Simulation summary

chalcopyrite CuAlSe₂ by revPBE+D3 -> V/N 21 Å^3/atom; vs measured: volume = 21.54 Å³/atom (diffraction)
CsIO₃ [R3m, #160] by r²SCAN -> lattice parameter a 6.632 angstrom, unit-cell edge length c 8.122 angstrom; vs measured: a = 6.605, c = 8.087 Å (296 K, diffraction)
rocksalt CaTe [Fm-3m, #225] by revPBE -> heat of formation -1.6 eV per atom; vs measured: formation enthalpy = -63 kcal/mol
PbVO₃Cl [Pnma, #62] by r²SCAN+D4 -> lattice parameter a 10.123 angstrom, cell length b 5.254 angstrom, unit-cell edge length c 7.198 angstrom; vs measured: a = 10.022, b = 5.288, c = 7.171 Å (single crystal, 153 K, single-crystal X-ray diffraction, on the paper's own axes)
alpha-ThSi2-type LaSi₂ by optB86b-vdW -> heat of formation -0.7 eV per atom; vs measured: formation enthalpy = -183 kJ/mol (298 K)
Li₂Pd₃B [P4₃32, #212] by BLYP -> heat of formation -0.5 eV per atom
Sr₃Cr₂O₈ [R-3m, #166] by PBE+D3 -> V/N 14 Å^3/atom; vs measured: volume = 13.89 Å³/atom (diffraction)
spinel LiTi2O4 [Fd-3m] by r²SCAN -> V/N 11 Å^3/atom; vs measured: volume = 10.55 Å³/atom (diffraction)
MnGeAs₂ [I-42d, #122] by vdW-DF3-opt2 -> calculated VBM–CBM gap 0.5 eV
ReO3-type ScF₃ by PBE0 -> heat of formation -4.2 eV per atom; vs measured: formation enthalpy = -1629.2 kJ/mol (298 K)
rhombohedral Bi₂Te₃, on the r2SCAN+rVV10 structure by RPA -> heat of formation -0.2 eV per atom; vs measured: formation enthalpy = -78.24 kJ/mol (298 K)
YbVO₄ [I4₁/amd, #141] by MS2 -> V/N 13 Å^3/atom; vs measured: volume = 12.87 Å³/atom (diffraction)
CdSiP2 [I-42d], on the r2SCAN structure by LC-ωPBE -> calculated minimum direct band gap 6.30 eV; vs measured: smallest direct gap = 2.71 eV (300 K, reflectance spectra)
scheelite-type EuWO₄ by PBEsol+U (remark: on the crystal relaxed again in that, with a U of 8.8 eV on Eu and 6.2 eV on W) -> ε_s 10; vs measured: static permittivity = 7.3 (scheelite type, at 450 kHz)
NaSc(SeO₃)₂ [Pnma, #62], on the r2SCAN structure by G0W0 from r²SCAN -> calculated VBM–CBM gap 6.6 eV; vs measured: optical gap = 5.5 eV (298 K, UV-vis diffuse reflectance)
rocksalt ZrN [Fm-3m, #225] by RPBE -> isotropic shear modulus 142 GPa, Young's modulus (isotropic average) 355 GPa, Poisson's ratio (polycrystalline average) 0.252, C11 499 GPa, C12 108 GPa, C13 108 GPa; vs measured: shear modulus = 157 GPa (cubic rocksalt), Young's modulus = 500 GPa (cubic), Poisson's ratio = 0.26, C11 = 471 GPa (rock salt), C12 = 88 GPa (rock salt)
NaYbS₂ [R-3m, #166] by vdW-DF2 -> heat of formation -1.8 eV per atom
Heusler Co₂MnGe by r²SCAN -> lattice parameter a 5.685 angstrom; vs measured: a = 5.75 Å (L2_1)
LiInS2 [Pna21], on the r2SCAN structure by G0W0 from r²SCAN, plus r²SCAN's shift by spin-orbit coupling -> calculated VBM–CBM gap 3.9 eV; vs measured: band gap = 3.56 eV (295 K, optical transmittance)
CsYZnSe₃ [Cmcm, #63] by GGA-PBEsol -> heat of formation -1.4 eV per atom
Lu₅Si₃ [P6₃/mcm, #193] by GGA-PBE -> lattice parameter a 8.226 angstrom, unit-cell edge length c 6.158 angstrom; vs measured: a = 8.241 Å (Mn5Si3 type)
LaOBr [P4/nmm, #129] by r²SCAN0 -> heat of formation -3.4 eV per atom
AlB2-type ScB2 [P6/mmm] by BLYP -> C33 358 GPa, C44 162 GPa, C66 207 GPa
GdPt [Pnma, #62] by HSE -> heat of formation -1.3 eV per atom; vs measured: formation enthalpy = -218.6 kJ/mol (powder, direct synthesis calorimetry)
KI [Fm-3m, #225], on the r2SCAN+rVV10 structure by LC-ωPBE -> calculated VBM–CBM gap 9.9 eV; vs measured: optical gap = 5.8 eV (lowest absorption peak)
CdI2-type MgI₂ [P-3m1, #164] by rVV10 -> lattice parameter a 4.203 angstrom, unit-cell edge length c 6.840 angstrom; vs measured: a = 4.14 Å (CdI2 type)
sillenite Bi₁₂TiO₂₀ by r²SCAN -> C33 127 GPa, C44 23.5 GPa, C66 23.5 GPa; vs measured: C44 = 24 GPa (295 K)
rock-salt LaP [Fm-3m] by r²SCAN+D3 -> lattice parameter a 6.042 angstrom; vs measured: a = 6.02 Å (cubic)
CaZnOS [P6₃mc, #186] by revPBE+D3 -> V/N 17 Å^3/atom
Ba3Gd2P4S16 [Pbcn] by r²SCANh -> calculated minimum direct band gap 3.40 eV
Sr₂CaWO₆ [P2₁/c, #14] by PBE+D3 -> V/N 14 Å^3/atom; vs measured: volume = 13.84 Å³/atom (293 K, diffraction)
TlTiO(PO4) [Pna21] by PBE+D3 (remark: D3 may have made this false) -> lattice parameter a 13.101 angstrom, cell length b 6.590 angstrom, unit-cell edge length c 10.581 angstrom; vs measured: a = 12.906, b = 6.468, c = 10.519 Å (293 K, diffraction, on the paper's own axes)